Calculated properties

Within LDA, MoW₃S₄Se₄ (Pm) ([010] axis strained uniaxially by +1.5%) is found to have a direction-averaged hole mass mh (harmonic mean) of 0.756 m_0.
Within PBEsol, willemite-II Si₃N₄ (remark: doubtful) is found to have a direction-averaged hole mass mh (harmonic mean) of 1.323 m_0.
Within rVV10, SnGeBi₄Se₈ (C2/m) is found to have a B0 of 40 GPa.
TaTi3Se8 (P-3m1) was studied in PBE+D3(BJ), where its length of lattice vector a equals 3.472 Å, its lattice parameter c equals 23.66 Å, its density equals 6.429 g/cm3 and its ⟨dNN⟩ equals 2.554 Å.
SnSi₄Ge₅ (Imm2) was studied in vdW-DF-cx (remark: doubtful: it includes the strain energy of another functional's geometry), where its formation energy per atom equals 0.05 eV per atom.
Within PBEsol, triclinic RuP₄ is found to have a length of lattice vector a of 4.696 Å, a unit-cell parameter b of 7.130 Å, a lattice parameter c of 7.507 Å, a density of 4.878 g/cm3 and a ⟨dNN⟩ of 2.210 Å. As measured, it has a = 4.713 Å (diffraction, on the paper's own axes) and a density of 4.84 g/cm³ (h (triclinic), 298 K, X-ray density).
Within PBEsol, NaGe₂ (P3̄m1) is found to have a B0 of 34 GPa.
Al₂YLuO₆ (R32) was studied in LAK, where its formation energy per atom equals -3.61 eV per atom.
Within HSE06, Ga6PAs2Sb3 (Pm) (+1.5% uniaxial strain along [001]) (remark: doubtful: the step to a band edge, which was taken from another method's bands, may not hold here) is found to have a calculated band gap Eg of 0.15 eV.
CuAl2-type NiZr₂ was studied in PBE, where its length of lattice vector a equals 6.499 Å, its lattice parameter c equals 5.235 Å, its density equals 7.243 g/cm3, its ⟨dNN⟩ equals 2.714 Å, its distance from zirconium to the closest atom in its first coordination shell equals 2.762 Å and its distance from zirconium to the furthest atom in its first coordination sphere equals 3.440 Å. As measured, NiZr2 (I4/mcm) has a = 6.477, c = 5.241 Å and a density of 7.234 g/cm³ (single crystal, 293 K).
SnF₄ (I4/mmm) (+1.6% biaxial strain in (001), no Poisson relaxation) was studied in r²SCAN+D3(BJ), where its ⟨dNN⟩ equals 1.965 Å and its distance from fluorine to the furthest atom in its first coordination sphere equals 2.069 Å.
Within PBEsol, rutile GeO2 (P42/mnm) is found to have a ⟨dNN⟩ of 1.885 Å, a length of lattice vector a of 4.430 Å, a lattice parameter c of 2.886 Å and an average nearest-neighbor distance at the 6-coordinate Ge site of 1.897 Å. When it is measured, a = 4.397, c = 2.863 Å (diffraction).